Simulation summary

Au4PbSiSb4 [Amm2] | r2SCAN+rVV10 (remark: doubtful) | density of electronic states g(E) within roughly 0.2 eV on either side of the Fermi level 0.473 states/eV per atom
HfWN2 [P-6m2], at 2 GPa | SCAN | density of electronic states g(E) within roughly 0.2 eV on either side of the Fermi level 0.196 states/eV per atom | Fermi velocity averaged over the Fermi surface 2.903 10⁵ m/s
BaNi2Ge2 [I4/mmm] | GGA-PBE | ΔEf -0.46 eV per atom
Hf2ZrTiO8 [Cm], -1.5% uniaxial strain along [001] | GGA-PBEsol | CBM effective mass 1.00 m0
Zn2SSe [R3m], +1.6% uniaxial strain along [0001], other dimensions held | GGA-PBEsol | calculated E_gap 1.31 eV
Hg3S2Se [Cm] | MACE-MPA-0 (machine-learned potential) | ΔEf -0.16 eV per atom
Co4HfTiGe4 [Cmmm] | GGA-PBE (remark: without LO-TO splitting) | ω_max(Γ) 348 1/cm
AlNO4 [P63mc] | SevenNet-l3i5 (machine-learned potential) | volume per atom 15.3 Å3/atom
SnGe7Si4 [Cm] | GGA-PBE | shortest Si–neighbor distance in the first coordination shell 2.371 angstrom | largest Si–ligand distance in the first coordination shell 2.556 angstrom
TaNb4CN4 [Amm2] | r2SCAN meta-GGA | volume per atom 11.0 Å3/atom
Ga2SeS [R3m], at 6 GPa | PBE+D3(BJ) | calculated E_gap 0.76 eV
BaMo2As2 [I4/mmm] | r2SCAN meta-GGA | density of electronic states g(E) within roughly 0.2 eV on either side of the Fermi level 0.534 states/eV per atom
HfSSe [C2/m], +2.25% shear strain between [010] and [001] | r2SCAN+rVV10 (remark: without LO-TO splitting) | ω_max(Γ) 315 1/cm
beta-Zn2V2O7 [C2/m] | SevenNet-l3i5 (machine-learned potential) | volume per atom 12.7 Å3/atom [measured: volume 12.71 Å³/atom (diffraction)]
wurtzite BeS [P63mc], at 10 GPa | HSE06@PBE | calculated smallest direct gap 6.287 eV
Hf3ZrS8 [P-3m1] | HSE06 hybrid DFT | calculated smallest direct gap 2.315 eV
Sn3PtSe8 [C2/m] | DFT-LDA | volume per atom 23.8 Å3/atom
VO2, sheet | GGA-PBEsol | workfunction 6.57 eV
wurtzite AlSb [P63mc] | HSE06 hybrid DFT | calculated E_gap 1.49 eV [measured: AlSb (F-43m): band gap 1.58 eV (indirect)]
Nb4Co7Cu [P2/m] | GGA-PBE | calculated E_gap 0.00 eV
CrTaTe4 [P2/m], +2% uniaxial strain along [010] | rev-vdW-DF2 | unit-cell parameter a 6.418 angstrom | lattice constant b 3.805 angstrom | lattice constant c 6.559 angstrom | ρ_calc 7.706 g/cm³ | ⟨dNN⟩ 2.730 angstrom | shortest Ta–neighbor distance in the first coordination shell 2.769 angstrom
ZrTiO4 [Cmmm], -1.6% biaxial strain in the (100) plane | GGA-PBE (remark: without LO-TO splitting) | ω_max(Γ) 790 1/cm [measured: unstrained ZrTiO4 (alloy, Pbcn): highest zone-centre phonon 799 cm⁻¹ (Raman spectroscopy)]
GaAl5N3As3 [P3m1] | GGA-PBEsol | density of electronic states g(E) within roughly 0.4 eV on either side of the Fermi level 0.161 states/eV per atom
Ni3CuAl4 [R-3m], -2% biaxial strain in the (0001) plane | GGA-PBEsol | volume per atom 11.6 Å3/atom